{"compound": "InSnF5", "space_group": "Immm", "method": "DFT (r2SCAN)", "remark": "doubtful: two programs disagree under PBEsol", "calculated minimum direct band gap [eV]": 3.279}
{"compound": "beta-LiRhO2", "method": "TPSS", "calculated minimum direct band gap [eV]": 1.573}
{"compound": "Hg3ZnSe4", "space_group": "R3m", "method": "hybrid DFT (HSE06)", "calculated minimum direct band gap [eV]": 0.193}
{"compound": "LaTe2 (lanthanum ditelluride)", "space_group": "C2/m", "system": "uniaxial ε_[100] = +1.5%, ε⊥ = 0", "method": "LDA+SOC", "calculated minimum direct band gap [eV]": 0.919}
{"compound": "GaB2NP2", "space_group": "P3m1", "system": "with the lattice vectors of GaB2NAs2", "method": "SCAN", "calculated minimum direct band gap [eV]": 0.904}
{"compound": "BeZn4SeTe4", "space_group": "Imm2", "method": "hybrid DFT (HSE06)", "calculated minimum direct band gap [eV]": 2.357}
{"compound": "BeHg2Zn2Se5", "space_group": "I-4m2", "method": "vdW-DF-cx", "calculated minimum direct band gap [eV]": 0.361}
{"compound": "Sr3AsBr3", "space_group": "Pm-3m", "method": "MS0", "calculated minimum direct band gap [eV]": 2.054}
{"compound": "AgRhS2", "space_group": "R-3m", "system": "on the lattice of AuRhS2", "method": "HISS", "calculated minimum direct band gap [eV]": 3.019}
{"compound": "In3Al4As7", "space_group": "R3m", "method": "hybrid DFT (HSE06)", "calculated minimum direct band gap [eV]": 1.466}
{"compound": "YNbO4 (yttrium niobate)", "space_group": "Cmc2_1", "method": "hybrid DFT (HSE06)", "calculated minimum direct band gap [eV]": 4.812, "modulus of rigidity (Hill average) [GPa]": 70.56, "Young's modulus (Voigt–Reuss–Hill average) [GPa]": 175.0, "Poisson's ratio νH in the Hill approximation": 0.240, "longitudinal sound velocity vl (polycrystalline) [km/s]": 6.302, "polycrystalline shear wave velocity [km/s]": 3.686, "lab value": "YNbO4 (C2/c): optical gap = 4.3 eV (luminescence excitation spectrum)"}
{"compound": "K3ScCl6", "space_group": "R-3", "system": "+2.4% uniaxial strain along [0001]", "method": "DFT (PBEsol)", "calculated minimum direct band gap [eV]": 4.269}
{"compound": "Sr3Lu4O9", "space_group": "R32", "system": "with the lattice vectors of Ba3Lu4O9", "method": "hybrid DFT (HSE06)", "calculated minimum direct band gap [eV]": 4.507}
{"compound": "B4AsSb3", "space_group": "I-42m", "method": "DFT (r2SCAN)", "calculated minimum direct band gap [eV]": 0.967}
{"compound": "LiGaO2 (lithium gallium oxide)", "space_group": "R-3m", "method": "hybrid DFT (HSE06)", "calculated minimum direct band gap [eV]": 4.595, "lab value": "LiGaO2 (Pna21): band gap = 5.2 eV"}
{"compound": "SnGe4Si", "space_group": "Imm2", "system": "at a pressure of 3 GPa", "method": "HSE12s", "calculated minimum direct band gap [eV]": 0.689}
{"compound": "KCd2InSe4", "space_group": "I-42m", "method": "hybrid DFT (HSE06)", "remark": "doubtful: it relaxed to a cell whose proportions differ from the given one's by over 8%", "calculated minimum direct band gap [eV]": 1.663}
{"compound": "Sn3S2Se4", "space_group": "Cm", "system": "+1.5% biaxial strain in the (001) plane, other dimensions held", "method": "HSE06+D3(BJ)", "calculated minimum direct band gap [eV]": 1.544}
{"compound": "Na2LiInBr2Cl4", "space_group": "P1", "system": "uniaxial strain ∥ [100]: -0.8%", "method": "DFT (PBEsol)", "calculated minimum direct band gap [eV]": 3.403}
{"compound": "RbNa2BN2", "space_group": "I4/mmm", "method": "DD-r2SCANH", "calculated minimum direct band gap [eV]": 5.021}
{"compound": "Au2BrI", "space_group": "P-421m", "method": "LDA (VWN)", "calculated minimum direct band gap [eV]": 1.375}
{"compound": "Al5C3N", "space_group": "P6_3mc", "system": "under biaxial strain of +3% in the (10-10) plane", "method": "HSE12s", "calculated minimum direct band gap [eV]": 2.423}
{"compound": "zinc-blende gallium(III) nitride", "space_group": "F-43m", "system": "-3% equibiaxial strain in (110), other strain components zero", "method": "RS-DDH", "calculated minimum direct band gap [eV]": 3.474, "lab value": "unstrained GaN (zincblende, F-43m): band gap = 3.3 eV (0 K, direct)"}
{"compound": "wurtzite indium(III) arsenide", "method": "sX-LDA", "remark": "doubtful: the gap is so narrow that the bands may be crossed or inverted", "calculated minimum direct band gap [eV]": 0.115, "lab value": "InAs (wurtzite, P63mc): band gap = 0.44 eV (nanostructure, 300 K, polarized photocurrent spectroscopy)"}